Calculated properties

compound	space group	case	theory	remark	result	observed
simple cubic elemental antimony	-	-	DFT (PBE)	doubtful	density of states within about 0.2 eV of the Fermi level 0.499 states/eV per atom	-
SiZrO4	I-4m2	-2.4% biaxial strain in the (001) plane	rigid-ion Morse (force field)	doubtful: it relaxed to a cell whose proportions differ from the given one's by over 8%; without LO-TO splitting	highest zone-center phonon frequency 1078 cm⁻¹	unstrained SiZrO4 (zircon, tetragonal, I41/amd): highest zone-centre phonon 1008 cm⁻¹ (Raman spectroscopy)
DyFeNi4	P-6m2	-	LAK	-	density of states within about 0.2 eV of the Fermi level 1.411 states/eV per atom; spin polarisation near the Fermi level -79.28 %; largest spin moment on one atom 4.406 μB	-
C4 Ge1 Si6 Sn1	P1, no. 1	+1% equibiaxial strain in (001)	r2SCAN meta-GGA	-	volume 13.9 Å³ per atom	-
fluorite-type SrCl2	Fm-3m	+2% biaxial strain in the (001) plane	DFT (PBE)	-	static dielectric constant 9.5	unstrained SrCl2 (Fm-3m): static permittivity 9.19 (298 K)
Fe5 Ni1	Cmmm, no. 65	-1.5% equibiaxial strain in (001)	DFT (PBE)	-	volume 11.6 Å³ per atom	-
Ba1 Bi2 Ir2	I4/mmm, no. 139	-	DFT (PBE)	-	density of states within about 0.2 eV of the Fermi level 0.579 states/eV per atom	-
Li1 Mg1 Pt4	P-6, no. 174	+3.6% biaxial (0001) strain at constant perpendicular cell length	DFT (PBEsol)	-	density of states within about 0.2 eV of the Fermi level 0.551 states/eV per atom; energy relative to the unstrained cell 46.56 meV/atom; mean in-plane stress, positive in tension 12.70 GPa	-